Cs2PbCl5Br in No. 107; PBE0; calculated E_g (direct): 2.838 eV
GaAlB3N5 in No. 160, pressure: 5 GPa; TASK; calculated E_g (direct): 4.587 eV
ordered Cs0.5Na0.5TaO3 in No. 225; AM05; calculated E_g (direct): 2.099 eV
B3 magnesium telluride, -1.2% uniaxial deformation along [001]; DSH; calculated E_g (direct): 3.691 eV; vs measured: unstrained MgTe (F-43m): band gap 3.6 eV
HfS2 (hafnium(IV) sulfide) in No. 166, pressure: 1 GPa; DD-r2SCANH; calculated E_g (direct): 3.031 eV
CaIn2S3O in No. 8; DD-RSH-CAM; calculated E_g (direct): 3.107 eV
Ga6P2AsSb3 in No. 156; r2SCAN0; calculated E_g (direct): 0.862 eV
As2SSe2 in No. 166; DD-RSH-CAM; calculated E_g (direct): 0.741 eV
AgAlSiSe4 in No. 82, -2% uniaxial deformation along [001]; HISS; calculated E_g (direct): 3.711 eV
Y2Ga2AlN5 in No. 166, in the Y2Sc2AlN5 lattice; GW (G0W0@r2SCAN); calculated E_g (direct): 2.237 eV
B3As2Sb in No. 44, +3% uniaxial deformation along [010]; hybrid DFT (HSE06); calculated E_g (direct): 1.793 eV
wurtzite magnesium monoxide in No. 186; DFT (LDA); calculated E_g (direct): 3.450 eV; vs measured: MgO (NaCl type, Fm-3m): band gap 8.0 eV